Computed values

When ordered Hf0.5Zr1.5CAs (P3m1, no. 156) is calculated with PBEsol, the mean atomic volume is 16 Å^3/atom.
When MgCdZn2Te4 (R3m) is calculated with r2SCAN, the average electron effective mass is 0.12 m₀.
We ran HSE06 on BaAuO4 (P-1, no. 2) and found that its density is 6.787 g/cm³, its average nearest-neighbor distance ⟨dNN⟩ is 1.846 Å, its a is 4.881 Å, its cell parameter along the b axis is 6.046 Å, its cell parameter along the c axis is 6.737 Å and its ⟨d⟩ from the Au site to its 4 NNs is 2.001 Å.
When Ta2V3W (R-3m, no. 166) is calculated with HSE06, the DOS near EF (about ±0.2 eV) is 0.253 states/eV per atom.
When Zr5TaSi4 (P4/m, no. 83) is calculated with PET-OMAD-S (machine-learned potential), the ΔEf is -0.9 eV/atom.
We ran SevenNet-0 (machine-learned potential) on TlInCl3 (R3, no. 146) (-0.75% isotropic strain within the (0001) plane) and found that its mean atomic volume is 33 Å^3/atom.
We ran r2SCAN on Ba2In2O5 (P4/mmm, no. 123) and found that its a is 4.212 Å, its cell parameter along the c axis is 8.351 Å, its density is 6.550 g/cm³ and its average nearest-neighbor distance ⟨dNN⟩ is 2.271 Å.
We ran EV93 on Ba2Cu2CoO2S2 (I4/mmm, no. 139) (pressurized to 12 GPa) and found that its net spin moment is 0.2 Bohr magnetons per atom.
When Mg3Y6Cu2Ni (Cmmm, no. 65) (+1% isotropic strain within the (010) plane) is calculated with vdW-DF3-opt2, the DOS near EF (about ±0.4 eV) is 0.863 states/eV per atom.
When Cd6S2TeSe3 (Cm, no. 8) is calculated with r2SCAN, the directionally averaged hole effective mass (harmonic mean) is 0.286 m₀, the G_VRH is 15.50 GPa, the E_VRH is 42.26 GPa, the ω_max(Γ) of the simulation cell is 269.2 cm-1, the enthalpy of mixing ΔH_mix from the P3m1 end members Cd3STe2 and Cd3SSe2 is 5.750 meV/atom and the Poisson's ratio (Voigt–Reuss–Hill average) is 0.363.
We ran HSE06 on Ir4Sb3AsTe4 (Cm, no. 8) and found that its mean atomic volume is 22 Å^3/atom.
We ran r2SCAN on L12 TiCo3 (Pm-3m, no. 221) (-1.2% isotropic strain within the (110) plane) (remark: doubtful) and found that its mean atomic volume is 11 Å^3/atom. In the lab, unstrained TiCo3 (Pm-3m) shows a volume of 11.80 Å³/atom (diffraction).
We ran GFN1-xTB (tight binding) on ordered In0.2Al0.8P (R3m, no. 160) and found that its mean atomic volume is 22 Å^3/atom.
We ran PBEsol on MnPbAl2 (I4/mmm, no. 139) and found that its net spin moment is 0.8 Bohr magnetons per atom.
When TaTiGe (I4/mmm, no. 139) is calculated with HSE06, the ΔEf is -0.5 eV/atom.
When CsHO (Cmc21) (on the lattice of FrHO) is calculated with r2SCAN, the calculated bandgap is 4.2 eV.